Calculated properties

Bi4Sb2Se3Te6 (space group Cm, #8) | PBE+D3(BJ) | formation energy -0.25 eV/atom
(010)-oriented Al4P3As surface (space group Cm, #8), t_film = 3.9 Å | DFT (r2SCAN) | surface energy σ 0.79 J/m^2
gamma-magnesium dihydride (space group Pbcn, #60), neutral H-site vacancy, 24 atoms per supercell | DFT (PBE) | total spin moment per cell 0.999 Bohr magnetons | maximum spin magnetic moment on a single atom 0.044 Bohr magnetons
FeNi2B3 (space group C2/m) | PET-OMat-S (machine-learned potential) | Voigt–Reuss–Hill shear modulus 121.4 GPa | polycrystalline Young's modulus (Hill) 316.0 GPa | max. Γ phonon freq. (computed cell) 751.2 1/cm
(100)-oriented SnGeO4 surface (space group P-421m, #113), t_film = 4.6 Å | HSE06@PBE | calculated smallest direct gap 4.371 eV
YScInN3 (space group P3m1), Hg substituting for In, 1 in 4 | PET-OMat-S+D3(BJ) (machine-learned potential) | substitutional energy 3.01 eV
NiZnAl4 (space group I422, #97) | MACE-MPA-0 (machine-learned potential) | volume 15.0 Å³ per atom
ZnHgSSe (space group P3m1) | PBE+D3(BJ) | calculated band gap 0.19 eV
(001)-oriented B20 rhodium monosilicide surface (space group P213, #198), t_film = 7.1 Å | DFT (r2SCAN) | workfunction 4.60 eV
MoWSe4, freestanding sheet | DFT (PBEsol) | lattice constant a 3.267 Å | average distance from each atom to its closest neighbor 2.517 Å | thickness excluding van der Waals radii 3.338 Å | average distance between Mo and its 6 nearest neighbours 2.517 Å | average distance between W and its 6 nearest neighbours 2.520 Å
Mn2NH (space group R-3m, #166), neutral N-site vacancy, relative to the pure elements, supercell of 28 atoms | DFT (PBEsol) (remark: doubtful: it includes the strain energy of another functional's geometry) | formation energy E_f 1.42 eV
(010)-oriented Si4C3Ge surface (space group Cm, #8), t_film = 6.4 Å | DFT (r2SCAN) (remark: doubtful: it includes the strain energy of another functional's geometry) | surface energy σ 1.10 J/m^2
HgZn7Se8 (space group Pm, #6) | SevenNet-l3i5 (machine-learned potential) | volume 24.6 Å³ per atom
(100)-oriented hafnium titanate surface (space group C2/m, #12), t_film = 15.1 Å | PET-MAD-S 1.6 (machine-learned potential) | surface energy σ 1.15 J/m^2
L11 PtCu (space group R-3m), neutral Pt-on-Cu antisite, 32-atom cell | DFT (PBE) | mean outward relaxation of the nearest neighbours around the defect 0.025 Å | maximum atomic displacement in the host lattice 0.054 Å
SnGeSe4 (space group I-4), Al substituting for Sn, 12.5% Al | DFT (PBE) (remark: doubtful) | total spin moment per cell 0.001 Bohr magnetons | maximum spin magnetic moment on a single atom 0.000 Bohr magnetons
Na2PdC2 (space group P-3m1, #164) | DFT (PBEsol) | volume 18.0 Å³ per atom
TiMo (space group Pm-3m, #221), substitutional Zr on the Ti site, substitution level 1/16 | DFT (r2SCAN) | lattice constant a 3.167 Å | mean distance between the dopant and its 8 nearest neighbours 2.801 Å | ΔV/V (per-atom volumes) 1.171 %
Al3PAs2 (space group I-4m2, #119), neutral As-site vacancy, 54 atoms per supercell | DFT (PBEsol) | mean outward relaxation of the nearest neighbours around the defect -0.245 Å | maximum atomic displacement in the host lattice 0.355 Å
Nb2WCN2 (space group Amm2) | DFT (PBEsol) | lattice constant a 2.848 Å | cell length b 2.935 Å | unit-cell edge length c 15.21 Å | mass density 10.70 g cm⁻³ | average distance from each atom to its closest neighbor 2.188 Å | separation of the closest pair of atoms 2.143 Å
Cd2TeSe (space group Pmc21, #26) | DFT (PBEsol) | mass density 5.736 g cm⁻³ | average distance from each atom to its closest neighbor 2.686 Å | average distance between Te and its 4 nearest neighbours 2.805 Å | average distance between Se and its 4 nearest neighbours 2.653 Å
(110)-oriented trilithium antimonide surface (space group Fm-3m, #225), t_film = 13.9 Å | optB88-vdW | electron affinity 2.95 eV [measured: Li3Sb (hexagonal, P63/mmc): electron affinity = 2.9 eV (n-type photocathode)]
Pb5Sb (space group R32, #155) | SevenNet-l3i5 (machine-learned potential) | formation energy 0.04 eV/atom
CdZnO2 (space group P-4m2, #115) | WC | Voigt–Reuss–Hill shear modulus 23.16 GPa | polycrystalline Young's modulus (Hill) 65.49 GPa | c11 177.5 GPa | c12 82.78 GPa | c13 119.1 GPa | c33 144.9 GPa
LaB4C2 (space group P4/mmm, #123), neutral antisite B on the C sublattice, 28 atoms per supercell | DFT (LDA) | maximum atomic displacement in the host lattice 0.096 Å
In4AlGa3N8 (space group Pm) | SevenNet-0 (machine-learned potential) | Voigt–Reuss–Hill shear modulus 65.61 GPa | polycrystalline Young's modulus (Hill) 171.8 GPa | max. Γ phonon freq. (computed cell) 646.2 1/cm | InGaN2–InAlN2 mixing energy (Pm endmembers as reference) -2.160 meV atom⁻¹
HfZrO4 (space group P-4m2) | r2SCAN+rVV10 | calculated largest Eg near the Fermi energy 4.790 eV | calculated E_gap (HOMO-LUMO) 4.790 eV
(110)-oriented 3C-carborundum surface (space group F-43m, #216), 15.5 Å thick hydrogen-passivated film | hybrid DFT (HSE06) | electron affinity 3.08 eV
β-indium(II) selenide | PBE+D3 | calculated largest Eg near the Fermi energy 0.425 eV | calculated E_gap (HOMO-LUMO) 0.425 eV [measured: band gap = 1.34 eV (as the energy of the lowest free exciton, at 17 K, by optical absorption, on a single crystal)]
silicon dioxide (space group Pna21, #33), neutral O-site vacancy (site 1 of 2), supercell size: 24 atoms, chemical potential limit: Si-rich | SevenNet-0 (machine-learned potential) | formation energy E_f 0.94 eV
HfTiTe10 (space group Amm2, #38), freestanding sheet, 1 ML | PBE+D3(BJ) | cleaving energy 0.38 J/m^2
PbGeC2 (space group P-4m2, #115) | DFT (PBEsol) | lattice constant a 3.444 Å | unit-cell edge length c 4.963 Å